Computed values

* Co1 Fe1 (space group R-3m): LDA density of states within about 0.2 eV of the Fermi level 1.181 states/eV per atom, mean Fermi velocity 2.770 10⁵ m/s, spin polarisation near the Fermi level -64.05 %, largest spin moment on one atom 2.495 μB [expt.: Fe0.5Co0.5 (alloy): ordered moment = 2.9 μB (for Fe, neutron diffraction)]
* Cd1 Li1 O4 P1 (space group I-4), +1.6% biaxial strain in the (110) plane: PBE static dielectric constant 6.4
* O4 Si1 Sn1 (space group F-43m): HSE06@PBE calculated band gap 4.90 eV
* Mn3 Sn1 (space group P63/mmc), no spin: PBE density of states within about 0.2 eV of the Fermi level 2.619 states/eV per atom, energy relative to the ferromagnetic start 275.5 meV per Mn atom
* As1 Mn1 Pd1 (space group P-62m): RPBE density of states within about 0.2 eV of the Fermi level 0.411 states/eV per atom, spin polarisation near the Fermi level 19.56 %, largest spin moment on one atom 3.822 μB
* C5 Nb1 Ta2 Ti2 (space group R3m), -0.75% uniaxial strain along [0001]: r²SCAN mean transverse strain 0.171 %
* Ge1 Nd1 Si1 (space group Imma): PET-OMat-S (machine-learned potential) (remark: doubtful: it relaxed to a cell whose proportions differ from the given one's by over 8%) volume 22.1 Å³/atom
* Al1 Cl6 Sc1 (space group R3): revPBE (remark: doubtful: it includes the strain energy of another functional's geometry) formation energy -1.84 eV/atom
* cubic perovskite LAO, +1% biaxial strain in the (001) plane, other dimensions held: PBE (remark: doubtful) hole mass (harmonic mean over directions) 0.913 m_e
* InScO3 (space group C2/m): WC (remark: doubtful: it includes the strain energy of another functional's geometry) formation energy -2.56 eV/atom
* Au3Ag2Cu2Al2 (space group P3m1): PBE density of states within about 0.2 eV of the Fermi level 0.278 states/eV per atom
* Ge3 Ru2 (space group P-4c2), +1.5% biaxial strain in the (001) plane: HSE06@PBE calculated band gap 0.68 eV [expt.: unstrained Ge3 Ru2 (tetragonal high-temperature phase, P-4c2): band gap = 0.34 eV (high-temperature phase, gap derived from resistivity, resistivity vs temperature)]
* Mo1 Ru2 Si2 Ti1 (space group Pmc21), on the lattice of TiMoCo2Si2: PBE density of states within about 0.4 eV of the Fermi level 0.695 states/eV per atom
* cadmium manganite (CdMn2O4) (space group Fddd): revTPSS electron effective mass 0.87 m_e
* WMoSe4, sheet: HSE06@PBE calculated band gap 2.08 eV
* CdCl2-type NiCl2 (space group R-3m), +2% biaxial strain in the (0001) plane, other dimensions held: LDA largest spin moment on one atom 1.414 μB, energy relative to the unstrained cell 6.456 meV/atom, mean in-plane stress, positive in tension 2.771 GPa [expt.: unstrained NiCl2 (R-3m): ordered moment = 2.11 μB (for Ni)]
* Na2 O1 S1 (space group P31m): rSCAN (remark: doubtful: it includes the strain energy of another functional's geometry) formation energy -1.14 eV/atom
* Al2 In1 N6 Y3 (space group P3m1): PBE hole mass (harmonic mean over directions) 0.481 m_e
* tungsten (W): PBE density of states within about 0.2 eV of the Fermi level 0.449 states/eV per atom, mean Fermi velocity 7.867 10⁵ m/s, shear modulus (Hill average) 148.5 GPa, Young's modulus (Hill average) 383.0 GPa, elastic constant C11 514.2 GPa, elastic constant C12 198.1 GPa [expt.: shear modulus = 150 GPa (soft), Young's modulus = 400 GPa (bulk), C11 = 523 GPa (single crystal, 293 K), C12 = 204 GPa (bcc, 298 K)]
* magnesium oxide (MgO), -1.2% biaxial strain in the (111) plane: PBE (remark: without LO-TO splitting) highest zone-center phonon 392 cm-1 [expt.: unstrained MgO (rocksalt, Fm-3m): highest zone-centre phonon = 396 cm⁻¹ (single crystal, 300 K, infrared spectroscopic ellipsometry)]
* cubic perovskite PTO: PET-OMat-S (machine-learned potential) longitudinal speed of sound in a polycrystal 5.994 km/s, transverse speed of sound in a polycrystal 3.331 km/s, elastic Debye temperature 475.6 K [expt.: PbTiO3 (P4mm): Debye temperature = 337 K (polycrystal, calorimetric, specific heat)]
* Al5 As2 P3 (space group I-4m2), -2.25% biaxial strain in the (110) plane: r²SCAN lattice constant a 3.930 Å, lattice constant c 27.13 Å, density 2.996 g/cm³, mean distance to the nearest neighbour 2.383 Å, shortest distance from Al to its first shell of neighbours 2.366 Å, longest distance from Al to its first shell of neighbours 2.421 Å
* MoO2Br2, sheet: HSE06@PBE electron affinity 5.04 eV
* As2 Mo1 V1 (space group P3m1): PBE formation energy -0.34 eV/atom
* Gd1 Ru1 Si3 (space group Pm-3m): PBE+U lattice constant a 6.282 Å
* O4 Ti1 V1 (space group P21/c), -2.4% uniaxial strain along [100]: LDA density of states within about 0.4 eV of the Fermi level 0.443 states/eV per atom, spin polarisation near the Fermi level 77.02 %, largest spin moment on one atom 0.874 μB
* Fe1 Te2 Zr6 (space group P-62m), +3% biaxial strain in the (0001) plane: PET-OMat-S (machine-learned potential) volume 22.0 Å³/atom
* Rb2KNi2O4 (space group Cmcm): PBE+U largest spin moment on one atom 1.050 μB
* InSc3N4 (space group P-6m2), +1.5% shear strain between [11-20] and [0001]: PBE calculated smallest direct gap 1.177 eV
* Cd4 Hg1 Mg2 Te8 Zn1 (space group Imm2), +1% biaxial strain in the (001) plane: CHGNet 0.3.0 (machine-learned potential) volume 35.0 Å³/atom
* Fe2 Mn1 Ni9 (space group P-3m1): PET-OMat-S (machine-learned potential) (remark: without LO-TO splitting) highest zone-center phonon 292 cm-1
* PbRuO3Se (space group Amm2): PBE density of states within about 0.2 eV of the Fermi level 0.552 states/eV per atom, spin polarisation near the Fermi level 24.18 %, largest spin moment on one atom 0.928 μB